DFT results

| formula | space group | case | expt. | theory | remark | result |
|---|---|---|---|---|---|---|
| CaMgP$_2$Se$_6$ | R3 | two-dimensional structure, 4 layers | - | r2SCAN+rVV10 | - | orientationally averaged effective hole mass (harmonic average) 0.866 m_e |
| Zr2NiAl8 | P4/mmm | - | - | AM05 | - | electronic DOS in a window of about ±0.4 eV centered on the Fermi energy 0.396 states/eV per atom |
| CaSb$_3$ | C2/m | point defect $\mathrm{V_{Sb}}^{0}$ (5-fold site), 32-atom cell | - | hybrid DFT (HSE06) | - | electronic DOS in a window of about ±0.4 eV centered on the Fermi energy 0.173 states/eV per atom |
| K$_2$Pb$_2$O$_3$ | I2$_1$3 | point defect $\mathrm{V_{K}}^{0}$, 28-atom cell, from the pure elements | - | DFT (LDA) | doubtful: it includes the strain energy of another functional's geometry | defect formation energy 3.36 eV |
| Hf$_4$ZrS$_8$Te$_2$ | P3m1 | point defect $\mathrm{V_{Te}}^{0}$ (next to 3 Zr), 45-atom cell | - | HSE06+D3(BJ) | - | electronic DOS in a window of about ±0.4 eV centered on the Fermi energy 0.239 states/eV per atom |
| HfGeO$_4$ | P4/nbm | - | HfGeO4 (I41/a): volume = 10.34 Å³/atom (diffraction) | r2SCAN+D3(BJ)-ATM | - | volume per atom 10.1 A^3/atom |
| CoCu | R$\bar{3}$m | - | - | HISS | - | calculated bandgap energy 0.00 eV |
| KInCl$_3$ | R$\bar{3}$ | - | - | HISS | - | calculated width of the largest electronic gap close to E$_F$ 3.728 eV; calculated energy separation between the highest filled and lowest empty states 3.728 eV |
| (001) RhGe surface | Pnma | 6.5 Å film | - | DFT (r2SCAN) | - | electronic DOS in a window of about ±0.2 eV centered on the Fermi energy 0.469 states/eV per atom |
| Au$_3$CuSn$_4$ | P$\bar{3}$m1 | - | - | DFT-PBEsol | - | electronic DOS in a window of about ±0.4 eV centered on the Fermi energy 0.353 states/eV per atom |
| Hf2SiAsTe2 | P-4m2 | sheet, 1 layer | - | DFT-PBEsol | - | calculated bandgap energy 0.00 eV |
| Ti$_2$MnIr$_2$CoAl$_2$ | P$\bar{4}$m2 | - | - | DFT (r2SCAN) | doubtful | a 4.241 Å; lattice parameter c 5.977 Å |
| Sc$_2$Hf$_2$N$_3$ | P$\bar{1}$ | point defect $\mathrm{Sc_{Hf}}^{0}$, 28-atom cell, from the pure elements | - | r2SCAN+D3(BJ) | - | defect formation energy -0.48 eV |
| stannite Cu2HgGeS4 | I-42m | - | - | optB88-vdW | - | formation energy per atom -0.40 eV atom⁻¹ |
| Mg4PdZn2 | - | (0001) film, about 7 Å thick (on the ordered crystal's own axes), with In for the outermost Mg | - | hybrid DFT (HSE06) | - | calculated bandgap energy 0.00 eV |
| RbGdTe4 | P4/nbm | - | - | hybrid DFT (HSE06) | doubtful: the k-points may have missed a band edge, or a crossing of bands | calculated bandgap energy 0.59 eV |
| (100) YFeB surface | P4/nmm | 8.8 Å film | - | rev-vdW-DF2 | - | magnetic moment 0.00 μ_B/atom |
| Ba$_3$In$_2$O$_5$Se | P4/mmm | - | - | hybrid DFT (HSE06) | - | calculated width of the largest electronic gap close to E$_F$ 1.570 eV; calculated energy separation between the highest filled and lowest empty states 1.570 eV |
| FeIr2Pd | R3m | - | - | HISS | - | calculated bandgap energy 0.00 eV |
| In3Ga2N5 | Cm | neutral N interstitial, 30-atom cell | - | GAM | doubtful: the moment doesn't fit the electron count, so bands are partly filled on this k-mesh | total spin magnetic moment of the cell 1.123 μB; maximum local spin moment 0.364 μB |
| NiAs-type AlAs | P6$_3$/mmc | point defect $\mathrm{N_{As}}$, 1 in 24 | - | DFT (LDA) | doubtful: it includes the strain energy of another functional's geometry | energy of substitution -0.42 eV |
| InGeTe$_3$ | P$\bar{3}$1m | two-dimensional structure, 4 layers | - | HSE12 | - | calculated bandgap energy 1.38 eV |
| In$_2$Ga$_3$Al$_3$As$_8$ | R3m | - | - | AM05 | - | calculated width of the largest electronic gap close to E$_F$ 0.303 eV; calculated energy separation between the highest filled and lowest empty states 0.303 eV |
| AgSO$_4$ | P$\bar{1}$ | - | - | DFT (r2SCAN) | - | electronic DOS in a window of about ±0.4 eV centered on the Fermi energy 0.316 states/eV per atom |
| Ga$_3$PAsSb | P1 | - | - | hybrid DFT (HSE06) | - | calculated width of the largest electronic gap close to E$_F$ 0.413 eV; calculated energy separation between the highest filled and lowest empty states 0.413 eV |
| Mg$_2$SnSiAs$_4$ | I$\bar{4}$ | - | - | DFT (r2SCAN) | - | volume per atom 25.4 A^3/atom |
| W3MoSe8 | P-6m2 | - | - | HSE06+D3(BJ) | - | calculated width of the largest electronic gap close to E$_F$ 1.462 eV; calculated energy separation between the highest filled and lowest empty states 1.462 eV |
| (100) SrSnS$_2$ surface | Pmn2$_1$ | 10.4 Å film | - | DFT (r2SCAN) | - | conduction band minimum below the vacuum level 3.15 eV |
| (100) AlSnS$_2$ surface | I4/mcm | 7.8 Å film | - | DFT (LDA) | - | specific surface energy 0.27 J m-2 |
| Cu$_4$Sb$_4$Se$_3$STe$_4$ | Pm | - | - | rev-vdW-DF2 | - | average distance from Se to its 3 nearest neighbors 2.810 Å; average distance from S to its 3 nearest neighbors 2.688 Å |
| CuCdAlS$_3$ | Cm | - | - | DFT (r2SCAN) | doubtful | orientationally averaged effective hole mass (harmonic average) 1.023 m_e |
| Pb₄SSeTe₂ | Cm | - | - | DFT (r2SCAN) | doubtful | orientationally averaged effective hole mass (harmonic average) 0.132 m_e |